Computed values

Measurements on AlAs (F-43m) find a smallest direct gap of 2.9 eV (zinc blende, photoresponse of surface barrier contact). B3LYP predicts that AlAs has a calculated least direct gap of 2.94 eV.

When CdGeP2 (I-42d) is measured, the band gap is 1.72 eV (chalcopyrite, 300 K, direct, undoped). HSE06 hybrid DFT predicts that CdGeP2 chalcopyrite has a calculated least direct gap of 1.67 eV.

r2SCAN0 predicts that NiCO3 (R-3c) has a calculated least direct gap of 7.19 eV.

As measured, ZrW2O8 (P213) has a band gap of 4.0 eV. HSE06 hybrid DFT predicts that ZrW2O8 (P213) has a calculated least direct gap of 5.33 eV.

Experiment gives Pb4Ga4GeS12 (P-421c) a band gap of 2.28 eV (optical absorption edge). G₀W₀@r2SCAN gives Pb4Ga4GeS12 (P-421c) (using the r²SCAN-relaxed structure) a calculated least direct gap of 3.59 eV.

As measured, ZnS (P63mc) has a band gap of 3.91 eV (2H, 2 K, gap at Gamma). HSEsol predicts that wurtzite ZnS (P63mc) has a calculated least direct gap of 3.37 eV.

In the lab, Be3Al2Si6O18 (P6/mcc) shows a band gap of 8.9 eV (single crystal, 300 K, estimate from VUV reflection and luminescence excitation spectra). PBE0 predicts that Be3Al2Si6O18 (P6/mcc) has a calculated least direct gap of 8.08 eV.

When LiInS2 (Pna21) is measured, the band gap is 3.57 eV (orthorhombic, direct). PBE0 predicts that orthorhombic LiInS2 (using the r²SCAN-relaxed structure) has a calculated least direct gap of 4.00 eV.

HSE06 hybrid DFT gives Ag2PdO2 (Immm) a calculated least direct gap of 2.23 eV.

evGW0 predicts that LiBaB9O15 (R-3c) (on the r2SCAN structure) has a calculated least direct gap of 9.37 eV.

r2SCAN+rVV10 predicts that 3R-CuFeO2 has a calculated least direct gap of 0.77 eV.

Experimentally, MgO (Fm-3m) has a band gap of 7.8 eV. HSE06+D3 gives MgO a calculated least direct gap of 6.96 eV.

Measurements on TlCl (Pm-3m) find a smallest direct gap of 3.42 eV. LC-ωPBE gives B2 TlCl (at the r2SCAN+rVV10 geometry) a calculated least direct gap of 7.09 eV.

HSEsol gives ZnSeO3 (Pbca) a calculated least direct gap of 5.84 eV.

r2SCANh predicts that IrAs3 (Im-3) has a calculated least direct gap of 0.86 eV.

r2SCAN meta-GGA gives SrMn2As2 (P-3m1) a calculated least direct gap of 1.36 eV.

r2SCAN0 gives O'3-NaNiO2 (C2/m) a calculated least direct gap of 3.54 eV.

In experiments on BeTe (F-43m), the smallest direct gap is 4.1 eV (298 K). HSE06 hybrid DFT predicts that zinc-blende BeTe (using the r²SCAN-relaxed structure) has a calculated least direct gap of 4.48 eV.

mTASK gives ZnCr2O4 (Fd-3m) (structure optimized with r2SCAN+U) a calculated least direct gap of 3.04 eV.

Measurements on Y3Sc2Al3O12 (Ia-3d) find a band gap of 6.0 eV (garnet, 298 K). G₀W₀@HSE06 gives Y3Sc2Al3O12 garnet (using the r²SCAN-relaxed structure) a calculated least direct gap of 7.49 eV.

In the lab, Tl3VS4 (I-43m) shows a band gap of 1.8 eV. HSE06 hybrid DFT predicts that Tl3VS4 (I-43m) (at the r2SCAN+rVV10 geometry) has a calculated least direct gap of 2.73 eV.

When MgTi2O5 (Cmcm) is measured, the band gap is 3.6 eV (298 K). r2SCAN meta-GGA gives karrooite (MgTi2O5) (Cmcm) a calculated least direct gap of 3.29 eV.

When Bi2Hg3S2Cl8 (C2/m) is measured, the band gap is 3.26 eV (optical measurement). G₀W₀@r2SCAN predicts that Bi2Hg3S2Cl8 (C2/m) (on the r2SCAN+rVV10 structure) has a calculated least direct gap of 4.73 eV.

In the lab, Si3N4 (Fd-3m) shows a band gap of 4.8 eV (c (cubic)). r2SCAN0 predicts that spinel Si3N4 has a calculated least direct gap of 6.01 eV.

SCAN predicts that K2CrO4 (Pnma) has a calculated least direct gap of 3.35 eV.

HSE06 hybrid DFT gives monoclinic Na3AlF6 a calculated least direct gap of 9.23 eV.

r2SCAN meta-GGA predicts that LiNO3 (R-3c) has a calculated least direct gap of 4.02 eV.

evGW0 predicts that ZrSe3 (P21/m) (at the r2SCAN+rVV10 geometry) has a calculated least direct gap of 1.66 eV.

In the lab, KBr (Fm-3m) shows a band gap of 7.4 eV (rock salt, mostly low-temperature values). revPBE predicts that rock-salt KBr (Fm-3m) has a calculated least direct gap of 4.40 eV.

r2SCANh gives marcasite-type RuAs2 (Pnnm) a calculated least direct gap of 1.51 eV.

HISS predicts that hexagonal TbInO3 (P63cm) (using the r²SCAN-relaxed structure) (remark: 4f levels left out) has a calculated least direct gap of 4.60 eV.

Experiment gives Li4GeS4 (Pnma) a band gap of 4.13 eV (orthorhombic). HSE06 hybrid DFT gives thio-LISICON Li4GeS4 (using the r²SCAN-relaxed structure) a calculated least direct gap of 3.72 eV.